Simulation summary

At the r²SCAN level, LiZnVO₄ in Cmcm (remark: without LO-TO splitting) shows an ω_max(Γ) of 876 cm⁻¹.

According to r2SCAN+rVV10, RuOsGe₃ in P4̄c2 (remark: without LO-TO splitting) has an ω_max(Γ) of 327 cm⁻¹.

According to HSE, PbCO3 in R-3c (remark: without LO-TO splitting) has an ω_max(Γ) of 1444 cm⁻¹. In experiments on PbCO3 (Pnma), the highest zone-centre phonon is 1477 cm⁻¹ (298 K, Raman spectroscopy).

According to r²SCAN, KNbB₂O₆ in Cm (remark: without LO-TO splitting) has an ω_max(Γ) of 1362 cm⁻¹.